{"compound": "NpRh2Sn", "space_group": "Fm-3m, cubic", "system": "compare: elements", "method": "DFT-PBE", "DFT-PBE atomic volume [Å³/atom]": 18.84, "energy of formation calculated with the PBE functional [eV per atom]": -0.381, "highest PBE-calculated magnetic moment on any atom [Bohr magnetons]": 3.11}
{"compound": "tetragonal RbCrF3 perovskite", "space_group": "I4/mcm, tetragonal", "system": "compare: mixture", "method": "DFT-PBE", "DFT-PBE atomic volume [Å³/atom]": 16.33, "energy of formation calculated with the PBE functional [eV per atom]": -2.481, "highest PBE-calculated magnetic moment on any atom [Bohr magnetons]": 3.02}
{"compound": "PtBrCl", "space_group": "P-1, triclinic", "system": "compare: mixture", "method": "DFT-PBE", "DFT-PBE atomic volume [Å³/atom]": 31.03, "energy of formation calculated with the PBE functional [eV per atom]": -0.319}
{"compound": "NaIn2PS2", "space_group": "I-4m2, tetragonal", "system": "compare: mixture", "method": "DFT-PBE", "DFT-PBE atomic volume [Å³/atom]": 27.32, "energy of formation calculated with the PBE functional [eV per atom]": -0.650}
{"compound": "K4CrSe2Cl3", "space_group": "R-3m", "system": "compare: mixture", "method": "DFT-PBE", "DFT-PBE atomic volume [Å³/atom]": 27.83, "energy of formation calculated with the PBE functional [eV per atom]": -1.480, "highest PBE-calculated magnetic moment on any atom [Bohr magnetons]": 3.07}
{"compound": "Ba3CeNiO6", "space_group": "R-3c", "system": "compare: mixture", "method": "DFT-PBE", "DFT-PBE atomic volume [Å³/atom]": 16.54, "energy of formation calculated with the PBE functional [eV per atom]": -2.492, "highest PBE-calculated magnetic moment on any atom [Bohr magnetons]": 1.48}
{"compound": "YZr3Si4", "space_group": "Pmma", "system": "compare: mixture", "method": "DFT-PBE", "DFT-PBE atomic volume [Å³/atom]": 18.61, "energy of formation calculated with the PBE functional [eV per atom]": -0.894}
{"compound": "LiNiPO4·3H2O", "space_group": "P3, trigonal", "system": "compare: mixture", "method": "DFT-PBE", "DFT-PBE atomic volume [Å³/atom]": 8.41, "energy of formation calculated with the PBE functional [eV per atom]": -1.347, "highest PBE-calculated magnetic moment on any atom [Bohr magnetons]": 1.62}
{"compound": "Ta3C2N", "space_group": "P63/mmc", "system": "compare: mixture", "method": "DFT-PBE", "DFT-PBE atomic volume [Å³/atom]": 11.12, "energy of formation calculated with the PBE functional [eV per atom]": -0.767}
{"compound": "ThSnF6", "space_group": "P3, trigonal", "system": "compare: mixture", "method": "DFT-PBE", "DFT-PBE atomic volume [Å³/atom]": 17.66, "energy of formation calculated with the PBE functional [eV per atom]": -3.389}
{"compound": "Li3NbO4", "space_group": "P2/c", "system": "compare: structure", "method": "DFT-PBE", "DFT-PBE atomic volume [Å³/atom]": 9.56, "energy of formation calculated with the PBE functional [eV per atom]": -2.422, "experiment": "Li3NbO4 (C2/m): volume = 9.39 Å³/atom (20 K, diffraction)"}
{"compound": "ordered Ba0.5Ca0.5Cl2", "space_group": "C2/c, monoclinic", "system": "compare: mixture", "method": "DFT-PBE", "DFT-PBE atomic volume [Å³/atom]": 31.15, "energy of formation calculated with the PBE functional [eV per atom]": -2.528}